First-principles data

crystal; space group; system; functional; remark; result; experiment
Y3TiB8; P6/mmm, No. 191; -; DFT (PBEsol); -; "density of states within about 0.4 eV of the Fermi level 0.324 states/eV per atom; shear modulus (Hill average) 171.6 GPa; Young's modulus (Hill average) 392.6 GPa; elastic constant C11 418.9 GPa; elastic constant C12 44.18 GPa; elastic constant C13 94.65 GPa"; -
Pb2TeSe6; C2/m, No. 12; -; DFT (PBEsol); doubtful; density of states within about 0.4 eV of the Fermi level 0.310 states/eV per atom; -
Sr2LaFe3O9; P-3m1, No. 164; -; SOGGA; -; "density of states within about 0.4 eV of the Fermi level 0.321 states/eV per atom; spin polarisation near the Fermi level -50.33 %; largest spin moment on one atom 2.687 μB"; Sr2LaFe3O9 (P-3c1): ordered moment 3.28 μB (for Fe, 5 K, neutron powder diffraction)
rock-salt InP; Fm-3m, No. 225; -; DFT (PBEsol); doubtful; density of states within about 0.4 eV of the Fermi level 0.495 states/eV per atom; -
TiMo3S4Te4; P3m1, No. 156; uniaxial strain ε = -0.5% along [11-20]; r2SCAN+D3(BJ); -; "density of states within about 0.4 eV of the Fermi level 0.328 states/eV per atom; energy relative to the unstrained cell 0.150 meV/atom; uniaxial stress, positive in tension -0.505 GPa"; -
Pt2AlGa; P4/mmm, No. 123; -; hybrid DFT (HSE06); -; "density of states within about 0.4 eV of the Fermi level 0.290 states/eV per atom; highest zone-centre vibration of the computed cell 248.6 cm⁻¹"; -
Ti2RuZn; P4/mmm, No. 123; -; HSEsol; -; density of states within about 0.4 eV of the Fermi level 0.304 states/eV per atom; -
Sc3CoRuNi; I4/mmm, No. 139; -; mBEEF; doubtful: a missing or small moment may come from starting with too little spin, or none; "density of states within about 0.4 eV of the Fermi level 0.423 states/eV per atom; energy of mixing from Sc3Ru2Ni and Sc3Co2Ni in the P4/mmm structure 23.23 meV/atom"; -
HgBi2; P-3m1, No. 164; -; DFT (r2SCAN); -; "density of states within about 0.4 eV of the Fermi level 0.264 states/eV per atom; highest zone-centre vibration of the computed cell 110.1 cm⁻¹"; -
TaV5Se4; Cmmm, No. 65; -; vdW-DF-C09; -; density of states within about 0.4 eV of the Fermi level 0.834 states/eV per atom; -
B2 NiAl; -; -; AM05; -; density of states within about 0.4 eV of the Fermi level 0.441 states/eV per atom; -
MoS3; Imma, No. 74; -; revTPSS; -; density of states within about 0.4 eV of the Fermi level 0.641 states/eV per atom; -